Calculated properties

Hf3Co2RuSn3 (P-62m) by r2SCAN => energy of formation -0.41 eV/atom
rhombohedral La2(CN2)3 (R-3c, #167) by r2SCAN+rVV10 => energy of formation -0.88 eV/atom; vs lab value: La2(CN2)3 (phase not stated): formation enthalpy = -229 kcal/mol (298 K)
MgCd2TeO6 (R3) by r2SCANh => energy of formation -1.64 eV/atom
orthorhombic BaTiSeS2 (C2221, #20) by HSE06 => energy of formation -1.80 eV/atom
monoclinic Rb2PH2 (Cm, #8) by r2SCAN => energy of formation -0.35 eV/atom
tetragonal LiMgAs (P4/nmm, #129) by r2SCAN+rVV10 => energy of formation -0.86 eV/atom
orthorhombic Tl2GeTe3 (Pnma, #62) by r2SCAN+rVV10 => energy of formation -0.25 eV/atom
monoclinic AgTi6S12 (C2/m, #12) by r2SCAN => energy of formation -1.42 eV/atom
orthorhombic Cs4Ag2Te3 (Cmcm, #63) by r2SCAN => energy of formation -0.90 eV/atom
monoclinic Ag5Fe3Al2S10 (Pm, #6) by r2SCAN => energy of formation -0.60 eV/atom
Sr2NiMoO6 (I4/m) by r2SCAN+rVV10 => energy of formation -2.59 eV/atom; vs lab value: formation enthalpy = -2418 kJ/mol (powder, 298.15 K, drop solution calorimetry)
monoclinic Ag2S3O10 (C2, #5) by r2SCAN+rVV10 => energy of formation -1.08 eV/atom
cubic Zr3PbH (Pm-3m, #221) by r2SCAN => energy of formation -0.36 eV/atom
Gd7Ni2B4C7 (I4/mmm) by r2SCAN => energy of formation -0.52 eV/atom
monoclinic Mo5O14Cl2 (Cm, #8) by r2SCAN+rVV10 => energy of formation -1.96 eV/atom
monoclinic calcium hydroxide (Ca(OH)2) (C2/c, #15) by r2SCAN+rVV10 => energy of formation -2.04 eV/atom; vs lab value: Ca(OH)2 (portlandite, P-3m1): formation enthalpy = -985.2 kJ/mol (298.15 K)